DFT results

compound	space group	system	theory	computed band gap [eV]	lab value
Si2Se3	R-3m	-	mBEEF	0.0	-
MgMoO4	P21/c	-	r²SCAN	4.9	MgMoO4 (C2/m): optical gap 4.97 eV (the energy at which the edge's Urbach tails converge, from 100 to 500 K, by optical absorption, on a single crystal)
RuCu3	Pm-3m	-	WC	0.0	-
Cs3TaO2S2	Imm2	external pressure of 1 GPa	DSH	5.7	-
W2RhCo	I4/mmm	-	PBEsol+DMFT	0.0	-
Nb4CN3	P2/m	-	r²SCAN	0.0	-
cubic Laves phase TiCo2	-	+2% biaxial strain parallel to (110)	HSE12	0.0	-
HfZrPtSe6	P3m1	-0.5% biaxial strain in the (0001) plane	r2SCAN+rVV10	0.3	-
Ta2NbWRu2	Cmmm	-	LDA+SOC	0.0	-
HfSn3S6Te2	P3m1	-	r2SCAN+D3(BJ)	0.0	-
ZrPSe	Immm	-	DFT-LDA	0.0	-
Au2AsPO8	C2	-	DFT-LDA	2.0	-
Rh4ZnGe2	P4/mmm	-	HSE	0.0	-
NaLi2BrI2	I4/mmm	-	AM05	4.0	-
Hf2TiSeS5	Cm	-	HSE06+D3(BJ)	1.1	-
BaIn2O4	Fd-3m	external pressure of 6 GPa	mTASK	3.7	BaIn2O4 (monoclinic, P21/c) at ambient pressure: band gap 2.8 eV (powder, diffuse reflectance)